Simulation summary

Task: estimate the DFT-PBEsol result for ordered Sc0.5Ga0.5N in R-3m (+1% biaxial strain in the (0001) plane).
Answer: computed smallest direct gap 2.768 eV

Task: estimate the HSE06@PBE result for CsBr in Fm-3m (on the lattice of CsI).
Answer: computed smallest direct gap 5.129 eV
As measured, unstrained CsBr (CsCl type, Pm-3m) has a band gap of 7.3 eV (mostly low-temperature values).

Task: estimate the mBJ result for cubic perovskite CsHgF3 in Pm-3m (at 10 GPa).
Answer: computed smallest direct gap 5.805 eV

Q: What does DFT-PBE give for chalcopyrite AgAlTe2?
A: The computed smallest direct gap is 1.024 eV.
Experiment gives it a band gap of 2.27 eV (300 K, room-temperature measurement quoted from Tell et al.).

Q: What does DFT-PBE give for antifluorite Na2O (-3% uniaxial strain along [001], other dimensions held)?
A: The computed smallest direct gap is 2.096 eV.

Task: estimate the GW (G₀W₀@PBE) result for zinc-blende Si0.5Ge0.5 (at 1.5 GPa).
Answer: computed smallest direct gap 2.421 eV

Task: estimate the PBE0@PBE result for InAl2Sb2As in I-4m2.
Answer: computed smallest direct gap 1.605 eV

Task: estimate the DFT-r2SCAN result for antifluorite Li2Se in Fm-3m.
Answer: computed smallest direct gap 4.035 eV

Task: estimate the MS2 result for ordered Si0.5Sn0.5 in P-6m2 (+1.5% biaxial strain in the (0001) plane).
Answer: computed smallest direct gap 0.385 eV

Task: estimate the DFT-PBEsol result for MgSiO3 ilmenite.
Answer: computed smallest direct gap 6.139 eV
As measured, MgSiO3 (enstatite, Pbca) has a band gap of 8.8 eV (300 K, normal-incidence specular reflectance).

Q: What does r²SCAN+D4 give for B1 NaBr?
A: The computed smallest direct gap is 5.069 eV.
In the lab, NaBr (Fm-3m) shows a band gap of 7.5 eV (NaCl structure).

Q: What does HSE06@PBE give for α-LiGaO2?
A: The computed smallest direct gap is 5.921 eV.
Experiment gives LiGaO2 (Pna21) an optical gap of 5.6 eV (at an unstated temperature, on a sample made by ion exchange).

Q: What does HSE06@PBE give for ordered ZnS0.75Se0.25 in P-43m?
A: The computed smallest direct gap is 3.026 eV.

Q: What does GW (G₀W₀@PBE) give for ordered Ga0.5Al0.5N in P3m1?
A: The computed smallest direct gap is 4.284 eV.

Task: estimate the DFT-HSE06 result for hexagonal diamond Si in P63/mmc (+1.5% uniaxial strain along [11-20], other dimensions held).
Answer: computed smallest direct gap 1.524 eV
In experiments on unstrained Si (Fd-3m), the smallest direct gap is 3.34 eV (at zone centre).

Q: What does DFT-PBEsol give for rhombohedral KNbO3 (+1% uniaxial strain along [0001], other dimensions held)?
A: The computed smallest direct gap is 3.072 eV.

Q: What does PBE0 give for B2NP in P3m1 (+1.5% biaxial strain in the (0001) plane)?
A: The computed smallest direct gap is 2.627 eV.

Task: estimate the RPBE result for fluorite-type SrCl2 in Fm-3m (+3% biaxial strain in the (001) plane, other dimensions held).
Answer: computed smallest direct gap 5.629 eV
When unstrained SrCl2 (Fm-3m) is measured, the band gap is 7.5 eV.

Task: estimate the LDA (VWN) result for diamond (C) (at 9 GPa).
Answer: computed smallest direct gap 5.627 eV
Experimentally, C (diamond, Fd-3m) at ambient pressure has a smallest direct gap of 7.3 eV (Γ25'v to Γ15c).

Q: What does DFT-HSE06 give for half-Heusler LiGaSi?
A: The computed smallest direct gap is 1.832 eV.

Task: estimate the DFT-r2SCAN result for BN in Fmm2 (+0.5% biaxial strain in the (010) plane).
Answer: computed smallest direct gap 5.101 eV
When BN (hexagonal (h-BN), P63/mmc) is measured, the smallest direct gap is 6.4 eV (film, 300 K, photocurrent spectroscopy).

Task: estimate the GW (G₀W₀@PBE) result for β-cristobalite SiO2 in I-42d (+1% uniaxial strain along [001]).
Answer: computed smallest direct gap 8.911 eV
As measured, unstrained SiO2 (P42/mnm) has an optical gap of 8.75 eV (single crystal, 290 K, optical absorption threshold).

Task: estimate the DFT-PBE result for LiZnPS4 in I-4.
Answer: computed smallest direct gap 3.061 eV

Q: What does DFT-PBEsol give for wurtzite ZnSe?
A: The computed smallest direct gap is 1.275 eV.
When it is measured, the band gap is 2.8 eV (wurtzite, 300 K, direct).

Q: What does PBE0@PBE give for ordered Ge0.5Si0.5C in R3m (+3% biaxial strain in the (0001) plane)?
A: The computed smallest direct gap is 3.336 eV.

Q: What does DFT-PBEsol give for B1 LiCl (at 7.5 GPa)?
A: The computed smallest direct gap is 7.088 eV.
In experiments on LiCl (Fm-3m) at ambient pressure, the band gap is 9.4 eV.

Task: estimate the HSEsol result for PbTiO3 in P4mm (at 12 GPa).
Answer: computed smallest direct gap 2.672 eV

Task: estimate the DFT-PBE result for AlBAs2 in R3m.
Answer: computed smallest direct gap 0.447 eV

Q: What does GFN1-xTB (tight binding) give for anatase TiO2 in I4_1/amd (at 3 GPa)?
A: The computed smallest direct gap is 1.758 eV.
Experimentally, TiO2 (anatase, I41/amd) at ambient pressure has a smallest direct gap of 3.98 eV (experiment quoted from earlier work).

Q: What does DFT-HSE06 give for Cu2O in Pn-3m (at 8 GPa)?
A: The computed smallest direct gap is 2.223 eV.
In experiments on Cu2O (cuprite, Pn-3m) at ambient pressure, the band gap is 2.1 eV.

Q: What does HSE06@PBE give for Na3As-type Na3P (+1% biaxial strain in the (0001) plane)?
A: The computed smallest direct gap is 1.112 eV.

Q: What does DFT (LDA) give for HfPtSi in F-43m (-1.2% biaxial strain in the (001) plane)?
A: The computed smallest direct gap is 2.052 eV.